Q: What does r²SCAN give for zinc-blende HgSe (space group F-43m) (+3% shear strain between [001] and [110])?
A: The strain energy Es is 1.707 meV per atom and the τ is 0.628 GPa.

Task: estimate the LDA (VWN) result for niobium monosulfide (NbS) (space group P4/nmm, tetragonal) (remark: doubtful).
Answer: ⟨vF⟩ 4.308 10⁵ m/s

Task: estimate the rVV10 result for niobium diselenide (NbSe2) (space group Pa-3, cubic).
Answer: mean atomic volume 22.6 Å3/atom
Experimentally, NbSe2 (P-6m2) has a volume of 21.56 Å³/atom (diffraction).

Q: What does GGA-PBEsol give for CsRbMgCrH6 (space group P3m1) (spins ferromagnetic)?
A: The ΔHf is -0.19 eV/atom.

Task: estimate the rev-vdW-DF2 result for NbMoSe4 (space group R3m, rhombohedral) (at 2 GPa).
Answer: electronic density of states near the Fermi level (within about 0.4 eV) 0.394 states/eV per atom

Task: estimate the r²SCAN result for Os2PO5 (space group I41/amd, tetragonal).
Answer: index of refraction n for 193 nm light 2.479 and extinction coefficient at 193 nm 0.295

Task: estimate the GGA-PBEsol result for TaSn (space group P63/mmc, hexagonal) (remark: doubtful).
Answer: ⟨vF⟩ 2.914 10⁵ m/s

Q: What does SOGGA give for YHfIr2 (space group P4/mmm, tetragonal) (remark: without LO-TO splitting)?
A: The ω_max(Γ) is 198 cm^-1.

Q: What does PBEsol+D3 give for bromine (Br) (space group I4/mmm, tetragonal) (remark: doubtful: it includes the strain energy of another functional's geometry)?
A: The relative energy vs. the Cmce polymorph is 55.75 meV per atom.

Task: estimate the HSE result for VIr4Si5 (space group P3m1, trigonal).
Answer: electronic density of states near the Fermi level (within about 0.2 eV) 0.288 states/eV per atom

Task: estimate the GGA-PBEsol result for MnNiSi (space group P63/mmc, hexagonal).
Answer: ΔHf -0.49 eV/atom

Q: What does HSE give for LaScPtNiZn4 (space group Amm2)?
A: The electronic density of states near the Fermi level (within about 0.2 eV) is 0.342 states/eV per atom.